Calculations on gupeiite (triiron silicide) with DFT-PBE yield a lowest optical phonon at the zone centre (negative if imaginary) of 254.3 cm⁻¹.
Calculations on rhombohedral TiSSe (#160) with LDA (VWN) (remark: doubtful) yield a density of states within about 0.2 eV of the Fermi level of 0.363 states/eV per atom.
With PET-OMat-S (machine-learned potential), we obtain for orthorhombic W2MoSi6 (#21) ((010) biaxial strain, ε = -3.6%) a volume of 13.0 Å³ per atom.
With GLLB-SC, we obtain for monoclinic lithium zirconate an electron effective mass of 0.89 electron masses.
Calculations on trigonal GaIn2P2As (#156) with TPSS (remark: doubtful: it includes the strain energy of another functional's geometry) yield a formation energy of -0.23 eV per atom.
Calculations on wurtzite zinc sulfide (hexagonal wurtzite as starting point) with DFT-PBEsol yield a volume of 19.2 Å³ per atom. In the lab, ZnS (P63mc) shows a volume of 19.81 Å³/atom (diffraction).
With PBEsol+D3(BJ), we obtain for orthorhombic tin monoxide (#31) (+1% [001] uniaxial strain) (remark: doubtful: it relaxed to a cell whose proportions differ from the given one's by over 8%; without LO-TO splitting) a highest zone-center phonon of 458 cm⁻¹.
With PET-OMat-S (machine-learned potential), we obtain for orthorhombic Pd3Au3Sn2 (#25) ((001) biaxial strain, ε = -0.8%) an energy relative to the unstrained cell of 0.665 meV/atom and a mean in-plane stress, positive in tension of -0.749 GPa.
Calculations on W2Co2CuAl3 (Pmmm) (-0.75% biaxial strain in the (100) plane) with DFT-PBE yield a volume of 13.4 Å³ per atom.
Calculations on Cu2In3Sn (Amm2) with PET-OMat-S (machine-learned potential) yield a volume of 21.5 Å³ per atom.
With DFT-PBEsol, we obtain for rhombohedral GaAlO3 (#161) a lattice constant a of 4.890 Å, a lattice constant c of 13.20 Å, a density of 5.273 g/cm³, a mean distance to the nearest neighbour of 1.885 Å, a shortest distance from Al to its first shell of neighbours of 1.878 Å and a longest distance from Al to its first shell of neighbours of 1.969 Å.
With PET-MAD-S 1.6 (machine-learned potential), we obtain for MgZnSe2 (R3m) (+1.5% biaxial strain in the (0001) plane, other dimensions held) a lowest optical phonon at the zone centre (negative if imaginary) of 58.12 cm⁻¹.
Calculations on a 2D slab of In5GaTe2Se4 (in-plane strain: +3%, biaxial) with PET-OMat-S (machine-learned potential) yield an energy relative to the unstrained cell of 11.94 meV/atom and a mean in-plane stress, positive in tension of 1.610 N/m.
Calculations on Heusler Co2MnGa (#225) with DFT (LDA) yield a density of states within about 0.2 eV of the Fermi level of 0.557 states/eV per atom, a mean Fermi velocity of 1.862 10⁵ m/s, a spin polarisation near the Fermi level of 79.54 % and a largest spin moment on one atom of 2.675 μB. Experiment gives it an ordered moment of 3 μB (L21, for Mn).
With DFT-PBE, we obtain for tetragonal MnFeNi6 (#123) a magnetic moment of 1.26 μB per atom.
With DFT-PBE, we obtain for trigonal TiMo3CN3 (#156) a volume of 10.2 Å³ per atom.